First-principles data

| formula | space group | system | theory | remark | result | measured |
|---|---|---|---|---|---|---|
| CuInSb | I4mm | on the lattice of AgInSb | DFT-HSE06 | - | N(E) within ~0.2 eV of EF 0.379 states/eV per atom | - |
| PuGe2 | P6/mmm, no. 191 | - | DFT-PBEsol | not the ground state | formation energy per atom -0.47 eV per atom | - |
| W3VCrN5 | R3m, no. 160 | P = 1.5 GPa | DFT-HSE06 | not the ground state | N(E) within ~0.2 eV of EF 0.260 states/eV per atom; spin polarisation near the Fermi level 9.07 %; largest on-site spin moment 2.580 μB | - |
| LiMnAu2 | Fm-3m, no. 225 | moments aligned in the same direction | WC | - | largest on-site spin moment 3.888 μB | - |
| C14 TiCr2 | P63/mmc | -1% biaxial strain in the (0001) plane | DFT-HSE06 | - | cell volume per atom 12.9 Å3/atom | unstrained TiCr2 (P63/mmc): volume = 14.05 Å³/atom (diffraction) |
| Ba2Ca4TiO8 | I4/mmm, no. 139 | - | DFT-HSE06 | - | photon energy at which the absorption coefficient reaches 10 μm⁻¹ 4.979 eV; reflectance at 589 nm 9.925 %; n at 589 nm 1.920; imaginary refractive index (589 nm) 0.000; n at 193 nm 1.738; imaginary refractive index (193 nm) 0.737 | - |
| bismuth selenide chloride | P21/m, no. 11 | - | rev-vdW-DF2 | - | cell volume per atom 29.9 Å3/atom | - |
| Fe2As2O7 | P21/c | - | HISS | - | largest on-site spin moment 3.583 μB | - |
| GaBN2 | P-4m2, no. 115 | +1% strain applied along the [110] axis | DFT-r2SCAN | doubtful: the result may have an error that comes from the set-up or the analysis | average electron effective mass 0.46 m0 | - |
| Mn2GeCl6 | C2/m, no. 12 | - | r2SCAN+rVV10 | - | total magnetic moment per atom 1.11 μB/atom | - |
| CaRhAs | P213, no. 198 | - | DFT-HSE06 | - | theoretical bandgap 0.00 eV | - |
| In3Al3As5Sb | P3m1, no. 156 | with the lattice vectors of In3Al3P5Sb | DFT (LDA) | - | N(E) within ~0.4 eV of EF 0.067 states/eV per atom | - |